| Formula | Symmetry | Method | Cell volume per atom [Å3/atom] | measured |
|---|---|---|---|---|
| V₄NiGa | No. 65 | r2SCAN+rVV10 | 12.7 | - |
| KGaH | C2/m | SevenNet-l3i5+D3(BJ) (machine-learned potential) | 21.3 | - |
| Ba₃Mg₄Zn₂Sb₆ | No. 157 | r²SCAN | 31.4 | - |
| CoPd₂CuO | No. 123 | PBEsol | 12.6 | - |
| SnIrPtO₆ | No. 8 | rev-vdW-DF2 | 12.5 | - |
| LiYCu2P2 | P-3m1 | PBEsol | 14.5 | - |
| Hf₇ZrSi₈ | No. 8 | PBEsol | 16.8 | - |
| Pb2Ti3O8 | C2/m | PBEsol | 13.5 | - |
| Ba2Au5Sb3 | P-4m2 | r²SCAN | 27.4 | - |
| Ti₂TaRh₃ | No. 123 | MACE-MPA-0 (machine-learned potential) | 15.2 | - |
| Fe2P2O7 | P21/c | r²SCAN | 11.0 | volume = 10.37 Å³/atom (296 K, diffraction) |
| Fe5Pt2Ni5 | C2/m | MACE-MPA-0 (machine-learned potential) | 12.3 | - |
| TaRhCu₂Ni₂ | No. 44 | r²SCAN | 12.2 | - |
| MnAg₇AuCu₂ | No. 8 | PBEsol | 15.6 | - |
| InGa₅P₄As₂ | No. 8 | SevenNet-0 (machine-learned potential) | 22.6 | - |
| PtAu₃ | No. 47 | EAM (force field) | 17.5 | - |